Computed values

1. cubic C (Fd-3m, no. 227): rVV10 lattice parameter a 3.581 angstrom [experiment: a = 3.56 Å (diamond, 298 K)]
2. pyrite-type RhSe$_2$: HSE06 lattice parameter a 6.027 angstrom [experiment: a = 6.002 Å (pyrite, 66.7 at.% Se, X-ray powder diffraction)]
3. TbIG (Tb$_3$Fe$_5$O$_{12}$): HSE06+D3 lattice parameter a 12.316 angstrom [experiment: a = 12.45 Å (garnet)]
4. orthorhombic gadolinium scandium oxide (GdScO$_3$) (Pnma, no. 62): RPBE lattice parameter a 5.815 angstrom, unit-cell parameter b 8.111 angstrom, lattice constant c 5.556 angstrom [experiment: a = 5.745, b = 7.931, c = 5.481 Å (orthorhombic perovskite, Pnma setting, powder X-ray diffraction, on the paper's own axes)]
5. B2 ZrCo (Pm-3m): PBE+D3 lattice parameter a 3.156 angstrom [experiment: a = 3.181 Å (CsCl type)]
6. orthorhombic KY(TeO$_3$)$_2$ (Pnma, no. 62): rev-vdW-DF2 lattice parameter a 13.449 angstrom, unit-cell parameter b 6.055 angstrom, lattice constant c 8.473 angstrom [experiment: a = 13.563, b = 5.991, c = 8.56 Å (298 K, diffraction, on the paper's own axes)]
7. hexagonal tungsten boride (WB$_4$) (P6$_3$/mmc, no. 194): RPBE lattice parameter a 2.971 angstrom, lattice constant c 11.042 angstrom
8. zinc-blende HgSe: HSE06 lattice parameter a 6.176 angstrom [experiment: a = 6.08 Å]
9. phenacite (Be$_2$SiO$_4$): r2SCAN+rVV10 lattice parameter a 12.444 angstrom, lattice constant c 8.229 angstrom [experiment: a = 12.472, c = 8.253 Å]
10. rock-salt LaSe (Fm-3m, no. 225): optB88-vdW lattice parameter a 6.103 angstrom [experiment: a = 6.06 Å (rock-salt)]
11. YPtSb (F-43m): optB86b-vdW lattice parameter a 6.575 angstrom [experiment: a = 6.532 Å (powder)]
12. aragonite CaCO3 (Pnma): r2SCAN lattice parameter a 5.695 angstrom, unit-cell parameter b 4.956 angstrom, lattice constant c 7.945 angstrom [experiment: a = 5.739, b = 4.962, c = 7.971 Å (diffraction, on the paper's own axes)]
13. Mg3(BO3)2 (Pnnm): BLYP lattice parameter a 4.565 angstrom, unit-cell parameter b 5.510 angstrom, lattice constant c 8.547 angstrom [experiment: a = 4.497, b = 5.398, c = 8.416 Å (diffraction, on the paper's own axes)]
14. C14 CaMg$_2$: PBE0 lattice parameter a 6.209 angstrom, lattice constant c 10.255 angstrom [experiment: a = 6.239, c = 10.146 Å (hexagonal)]
15. hexagonal scandium silicide (Sc$_5$Si$_3$) (P6$_3$/mcm, no. 193): HSE06 lattice parameter a 7.862 angstrom, lattice constant c 5.827 angstrom [experiment: a = 7.861, c = 5.812 Å (cell quoted from ICSD entry 23932)]
16. tetragonal barium gallium tin selenide (Ba$_4$Ga$_4$SnSe$_{12}$) (P-42$_1$c, no. 114): r2SCAN lattice parameter a 13.779 angstrom, lattice constant c 6.538 angstrom [experiment: a = 13.607, c = 6.51 Å (tetragonal)]
17. tetragonal LiYF$_4$: HSE06 lattice parameter a 5.174 angstrom, lattice constant c 10.746 angstrom [experiment: a = 5.175, c = 10.74 Å (scheelite type)]
18. Ni3V2O8 (Cmce): vdW-DF2 lattice parameter a 6.071 angstrom, unit-cell parameter b 11.685 angstrom, lattice constant c 8.406 angstrom [experiment: a = 5.936, b = 11.42, c = 8.24 Å (on the paper's own axes)]
19. Heusler Co$_2$TiSn (Fm-3m, no. 225): PBE lattice parameter a 6.090 angstrom [experiment: a = 6.07 Å (L2_1)]
20. α-Sr3(PO4)2 (R-3m): BLYP lattice parameter a 5.526 angstrom, lattice constant c 20.169 angstrom [experiment: a = 5.378, c = 19.754 Å (diffraction)]
21. beta-pyrochlore CsOs$_2$O$_6$: r2SCAN lattice parameter a 10.155 angstrom [experiment: a = 10.148 Å (beta-pyrochlore, cubic, 300 K, powder XRD)]
22. W18O49 (P2/m): RPBE lattice parameter a 14.276 angstrom, unit-cell parameter b 3.830 angstrom, lattice constant c 17.969 angstrom, lattice angle β 110.68 degrees [experiment: a = 18.334, b = 3.786, c = 14.044 Å (diffraction structure determination, on the paper's own axes)]
23. tetragonal KBH$_4$ (P4$_2$/nmc, no. 137): BLYP lattice parameter a 4.828 angstrom, lattice constant c 6.765 angstrom [experiment: a = 4.684, c = 6.571 Å (low-temperature tetragonal, below 197 K)]
24. α-GeTe (R3m, no. 160): OFR2 lattice parameter a 4.152 angstrom, lattice constant c 10.633 angstrom [experiment: a = 4.173, c = 10.691 Å (300 K, diffraction)]